{"compound": "tetragonal FeTe", "space_group": "P4/nmm", "experimental value": "FeTe (P63/mmc): volume = 17.67 Å³/atom (diffraction)", "method": "DFT-PBE", "volume [Å³/atom]": 24}
{"compound": "diamond-cubic Ge", "experimental value": "volume = 22.64 Å³/atom (298 K, diffraction)", "method": "optB86b-vdW", "volume [Å³/atom]": 23}